{"compound": "ZrNbTa2Si4", "space_group": "Pmmm", "system": "at 6 GPa", "method": "DFT (PBEsol)", "V/N [Å^3/atom]": 15.4}
{"compound": "InGaAlP3", "space_group": "P3m1", "method": "revTPSS", "V/N [Å^3/atom]": 22.2}
{"compound": "BiSbO2Te2", "space_group": "Cmmm", "system": "at 4.5 GPa", "method": "optB88-vdW", "V/N [Å^3/atom]": 23.9}
{"compound": "Ta4TiNbC2N4", "space_group": "P3m1", "method": "DFT (PBE)", "V/N [Å^3/atom]": 11.0}
{"compound": "PbZrO3", "space_group": "Amm2", "system": "-1.5% biaxial strain in the (100) plane", "method": "RPBE", "V/N [Å^3/atom]": 15.1, "experiment": "unstrained PbZrO3 (Amm2): volume 14.36 Å³/atom (diffraction)"}
{"compound": "CsCNS", "space_group": "Pnma", "system": "+0.5% biaxial strain in the (001) plane", "method": "PET-OMat-S (machine-learned potential)", "V/N [Å^3/atom]": 28.7, "experiment": "unstrained CsCNS (Pnma): volume 26.31 Å³/atom (diffraction)"}
{"compound": "SnGeSi4O12", "space_group": "C2", "method": "SevenNet-0 (machine-learned potential)", "V/N [Å^3/atom]": 14.3}
{"compound": "InGaO3", "space_group": "Cm", "system": "-0.75% uniaxial strain along [010]", "method": "PET-OMat-S (machine-learned potential)", "V/N [Å^3/atom]": 12.7, "experiment": "unstrained InGaO3 (P63/mmc): volume 11.42 Å³/atom (diffraction)"}
{"compound": "Ba2Sn2N3F3", "space_group": "Cm", "method": "DFT (PBE)", "V/N [Å^3/atom]": 17.3}
{"compound": "Au4SSe", "space_group": "Amm2", "method": "DFT (PBE)", "V/N [Å^3/atom]": 25.6}
{"compound": "Sr2BiNbO6", "space_group": "Pmm2", "system": "at 4 GPa", "method": "DFT (PBEsol)", "V/N [Å^3/atom]": 15.7}
{"compound": "Fe5Ni", "space_group": "Cmmm", "system": "at 7.5 GPa", "method": "EAM (force field)", "V/N [Å^3/atom]": 11.2}
{"compound": "AgPtCu6", "space_group": "P-6m2", "method": "DFT (PBEsol)", "V/N [Å^3/atom]": 12.5}
{"compound": "CuMo", "space_group": "P4/mmm", "method": "SevenNet-0 (machine-learned potential)", "V/N [Å^3/atom]": 13.8}
{"compound": "HfPtS4", "space_group": "P2/m", "system": "+0.75% biaxial strain in the (100) plane", "method": "SevenNet-0+D3(BJ) (machine-learned potential)", "V/N [Å^3/atom]": 19.0}
{"compound": "w-InN", "system": "-3.6% biaxial strain in the (11-20) plane", "method": "DFT (PBEsol)", "V/N [Å^3/atom]": 14.9, "experiment": "unstrained InN (P63mc): volume 15.39 Å³/atom (diffraction)"}
{"compound": "LiSbS2", "space_group": "P-3m1", "method": "DFT (PBE)", "V/N [Å^3/atom]": 21.2}
{"compound": "Co3NiCu4", "space_group": "C2", "system": "-0.5% biaxial strain in the (100) plane", "method": "EAM (force field)", "V/N [Å^3/atom]": 11.3}
{"compound": "Cu2AlGaS4", "space_group": "I-4", "method": "r2SCAN+D4", "V/N [Å^3/atom]": 18.2}
{"compound": "body-centered cubic Nb", "method": "SCAN", "V/N [Å^3/atom]": 18.1, "experiment": "volume 17.98 Å³/atom (diffraction)"}
{"compound": "rutile ZnF2", "space_group": "P42/mnm", "system": "-1.5% uniaxial strain along [001]", "method": "DFT-LDA", "V/N [Å^3/atom]": 11.2, "experiment": "unstrained ZnF2 (P42/mnm): volume 11.55 Å³/atom (diffraction)"}
{"compound": "Th3Ge2", "space_group": "P4/mbm", "system": "-2.25% biaxial strain in the (001) plane", "method": "PET-OMat-S (machine-learned potential)", "V/N [Å^3/atom]": 26.0, "experiment": "unstrained Th3Ge2 (P4/mbm): volume 26.51 Å³/atom (diffraction)"}
{"compound": "Ge2Sc2S2Te3", "space_group": "Cm", "system": "at 3 GPa", "method": "PET-OMAD-S (machine-learned potential)", "V/N [Å^3/atom]": 23.6}
{"compound": "Mn3GeO4", "space_group": "Cm", "method": "rev-vdW-DF2", "V/N [Å^3/atom]": 11.6}